DFT results

Calculations on ScRbO2 (No. 129) (at 3 GPa) with HSE06+BSE yield an EB of the lowest-lying direct exciton of 1.032 eV, an optical gap (lowest bright exciton) of 4.311 eV and a refractive index at λ = 589 nm from the Bethe–Salpeter equation of 1.905. With HSE06+BSE, we obtain for CS2 (Cmce) (at 6 GPa) an EB of the lowest-lying direct exciton of 0.570 eV and an optical gap (lowest bright exciton) of 2.372 eV. Calculations on wurtzite BeO (P63mc) (+1% biaxial strain in the (10-10) plane) with HSE06+BSE yield an EB of the lowest-lying direct exciton of 0.650 eV, an optical gap (lowest bright exciton) of 8.742 eV and a refractive index at λ = 589 nm from the Bethe–Salpeter equation of 1.793. In experiments on unstrained BeO (bromellite (wurtzite type), P63mc), the refractive index is 1.719 (at 589 nm). In experiments on unstrained BeO (wurtzite, P63mc), the exciton binding energy is 175 meV. With HSE06+BSE, we obtain for anatase (TiO2) (uniaxially strained by +1.5% along [110]) an EB of the lowest-lying direct exciton of 0.361 eV, an optical gap (lowest bright exciton) of 3.551 eV and a refractive index at λ = 589 nm from the Bethe–Salpeter equation of 2.584. In experiments on TiO2 (I41/amd), the exciton binding is 0.18 eV (for the direct exciton, relative to the direct gap, at 20 K, by photoemission and ellipsometry, on an n-doped single crystal). In experiments on unstrained TiO2 (anatase, I41/amd), the refractive index is 2.56 (single crystal, at 589 nm, natural mineral). Calculations on GeS2 (P3121) (-0.75% biaxial strain in the (0001) plane) with HSE06+BSE yield an EB of the lowest-lying direct exciton of 0.360 eV, an optical gap (lowest bright exciton) of 2.740 eV and a refractive index at λ = 589 nm from the Bethe–Salpeter equation of 2.807. Experimentally, unstrained GeS2 (amorphous) has a refractive index of 2.2 (at 589 nm). Calculations on cristobalite-type AlPO4 (I-4) (-2% biaxial strain in the (001) plane) with HSE06+BSE yield an EB of the lowest-lying direct exciton of 1.529 eV and a refractive index at λ = 589 nm from the Bethe–Salpeter equation of 1.557. Experimentally, unstrained AlPO4 (berlinite, P3121) has a refractive index of 1.524 (at 589 nm). Calculations on COS (No. 160) (at 1.5 GPa) with HSE06+BSE yield an EB of the lowest-lying direct exciton of 3.396 eV, an optical gap (lowest bright exciton) of 5.006 eV and a refractive index at λ = 589 nm from the Bethe–Salpeter equation of 1.866. Experimentally, COS (R3m) has a refractive index of 1.574 (film, at 670 nm, 50 K, two-angle laser interferometry). With HSE06+BSE, we obtain for NO2 (No. 204) an EB of the lowest-lying direct exciton of 3.972 eV and an optical gap (lowest bright exciton) of 3.261 eV. Calculations on AsNO (No. 9) (constrained to the PNO lattice) with HSE06+BSE yield an EB of the lowest-lying direct exciton of 0.712 eV, an optical gap (lowest bright exciton) of 4.621 eV and a refractive index at λ = 589 nm from the Bethe–Salpeter equation of 2.095. With HSE06+BSE, we obtain for HfO2 (P42/nmc) (+3.6% shear strain between [001] and [110]) an EB of the lowest-lying direct exciton of 0.408 eV and a refractive index at λ = 589 nm from the Bethe–Salpeter equation of 2.247. Measurements on unstrained HfO2 (phase not stated) find a refractive index of 1.95 (infrared). With HSE06+BSE, we obtain for SnSrO3 (No. 148) an EB of the lowest-lying direct exciton of 0.633 eV and a refractive index at λ = 589 nm from the Bethe–Salpeter equation of 1.943. With HSE06+BSE, we obtain for SnRaF6 (No. 148) an EB of the lowest-lying direct exciton of 2.384 eV, an optical gap (lowest bright exciton) of 5.882 eV and a refractive index at λ = 589 nm from the Bethe–Salpeter equation of 1.566. With HSE06+BSE, we obtain for ScCsO2 (No. 129) (constrained to the RbScO2 lattice) an EB of the lowest-lying direct exciton of 0.778 eV, an optical gap (lowest bright exciton) of 4.192 eV and a refractive index at λ = 589 nm from the Bethe–Salpeter equation of 1.992. With HSE06+BSE, we obtain for CsBrF2 (P63/mmc) an EB of the lowest-lying direct exciton of 4.069 eV. Calculations on K3HCl2 (No. 164) (constrained to the Rb3HCl2 lattice) with HSE06+BSE yield an EB of the lowest-lying direct exciton of 1.538 eV, an optical gap (lowest bright exciton) of 3.168 eV and a refractive index at λ = 589 nm from the Bethe–Salpeter equation of 1.800. With HSE06+BSE, we obtain for TaFeSrBaO6 (No. 216) (remark: not the ground state) an EB of the lowest-lying direct exciton of 0.498 eV and a refractive index at λ = 589 nm from the Bethe–Salpeter equation of 2.228. Calculations on Mg3Nb2O8 (C2/m) (-4.5% uniaxial strain along [001]) with HSE06+BSE yield an EB of the lowest-lying direct exciton of 1.613 eV, an optical gap (lowest bright exciton) of 4.826 eV and a refractive index at λ = 589 nm from the Bethe–Salpeter equation of 1.971. Calculations on NOBrF4 (No. 108) (at 3 GPa) with HSE06+BSE yield an EB of the lowest-lying direct exciton of 1.131 eV and an optical gap (lowest bright exciton) of 2.145 eV. With HSE06+BSE, we obtain for SiO2 (No. 33) an EB of the lowest-lying direct exciton of 1.331 eV and a refractive index at λ = 589 nm from the Bethe–Salpeter equation of 1.547. In the lab, SiO2 (quartz) shows a refractive index of 1.544 (at 589 nm, uniaxial crystal). In the lab, SiO2 (α-quartz, P3121) shows an exciton binding energy of 0.6 eV (single crystal, approximate, absorption edge minus first exciton peak). With HSE06+BSE, we obtain for Y2MgF8 (No. 12) (uniaxially strained by +3% along [010]) an EB of the lowest-lying direct exciton of 2.293 eV, an optical gap (lowest bright exciton) of 7.533 eV and a refractive index at λ = 589 nm from the Bethe–Salpeter equation of 1.583. Calculations on ZrNaRbF6 (No. 149) with HSE06+BSE yield an EB of the lowest-lying direct exciton of 4.098 eV, an optical gap (lowest bright exciton) of 6.275 eV and a refractive index at λ = 589 nm from the Bethe–Salpeter equation of 1.467. Calculations on CaO (No. 194) with HSE06+BSE yield an EB of the lowest-lying direct exciton of 0.666 eV, an optical gap (lowest bright exciton) of 4.616 eV and a refractive index at λ = 589 nm from the Bethe–Salpeter equation of 2.041. When CaO (NaCl type, Fm-3m) is measured, the refractive index is 1.84 (average over various wavelengths). Calculations on CsIF6 (R-3) (+2% biaxial strain in the (10-10) plane, other dimensions held) with G0W0+BSE yield an EB of the lowest-lying direct exciton of 2.385 eV, an optical gap (lowest bright exciton) of 5.095 eV and a refractive index at λ = 589 nm from the Bethe–Salpeter equation of 1.569. With HSE06+BSE, we obtain for TiCsO6Cl (No. 149) ((0001) plane strained biaxially by -1.2%) an EB of the lowest-lying direct exciton of 1.139 eV.